First-principles data

| crystal | space group | case | theory | volume per atom [Å^3/atom] | observed |
|---|---|---|---|---|---|
| LaYAl2O6 (lanthanum yttrium aluminum oxide) | Imm2 | - | GGA-PBE | 10.8 | - |
| Hf4Co7Ge6 (hafnium cobalt germanide) | Im-3m | -0.75% biaxial strain in the (110) plane | PET-OMat-S (machine-learned potential) | 14.0 | - |
| PtCoSi (platinum cobalt silicide) | F-43m | - | MACE-MPA-0 (machine-learned potential) | 13.9 | - |
| TaMoC2 | P4/mmm | - | r²SCAN | 10.8 | - |
| B2 NiTi | Pm-3m | - | MACE-MPA-0 (machine-learned potential) | 13.7 | NiTi (P21/m): volume = 13.70 Å³/atom (diffraction) |
| InGa2ScN4 (indium gallium scandium nitride) | P3m1 | - | PET-OMat-S (machine-learned potential) | 13.6 | - |
| V6CN5 | P2/m | -1% biaxial strain in the (001) plane | GGA-PBEsol | 8.4 | - |
| RuCoPdSi6 (ruthenium cobalt palladium silicide) | Imm2 | - | PET-OMat-S (machine-learned potential) | 14.5 | - |
| Ti4CN3 | Cmmm | - | GFN1-xTB (tight binding) | 9.4 | - |
| Sn3GeSi2 | P3m1 | -0.5% biaxial strain in the (10-10) plane | SevenNet-l3i5 (machine-learned potential) | 28.1 | - |
| Sn3PbSe2Te2 | I4/mmm | +3% biaxial strain in the (001) plane | MACE-MPA-0 (machine-learned potential) | 32.6 | - |
| WMoS3Se | P3m1 | - | SevenNet-l3i5+D3(BJ) (machine-learned potential) | 18.0 | - |
| Cs2AgAsI6 | Fm-3m | at 2 GPa | GGA-PBE | 38.3 | - |
| B2 iron monoaluminide | - | -2% biaxial strain in the (110) plane | GGA-PBEsol | 11.2 | unstrained FeAl (Pm-3m): volume = 12.32 Å³/atom (diffraction) |
| δ-gallium(II) selenide | - | - | PBE+D3(BJ) | 24.5 | volume = 24.41 Å³/atom (diffraction) |
| In4P3As | R-3m | -0.8% biaxial strain in the (10-10) plane | GGA-PBEsol | 20.7 | - |
| KLaHfTiO6 | F-43m | - | SevenNet-l3i5 (machine-learned potential) | 13.1 | - |
| Pb2GaVO6 | P4/mmm | - | PET-MAD-S 1.6 (machine-learned potential) | 11.7 | - |
| InGa2P3 (indium gallium phosphide) | P3m1 | - | PET-OMat-S (machine-learned potential) | 22.7 | - |
| TaCu intermetallic | C2/m | -1.5% uniaxial strain along [100] | GGA-PBEsol | 14.9 | - |
| Hf2Ti2NbN5 (hafnium titanium niobium nitride) | Cm | +2% uniaxial strain along [001] | GGA-PBEsol | 10.6 | - |
| Ga3PAs2 | Cc | - | GGA-PBEsol | 21.8 | - |
| SC16 GaAs | Pa-3 | +1.5% biaxial strain in the (111) plane | LDA | 20.9 | unstrained GaAs (F-43m): volume = 22.59 Å³/atom (diffraction) |
| HgS | P63mc | +0.75% biaxial strain in the (0001) plane | PET-MAD-S 1.6 (machine-learned potential) | 26.3 | unstrained HgS (F-43m): volume = 25.05 Å³/atom (diffraction) |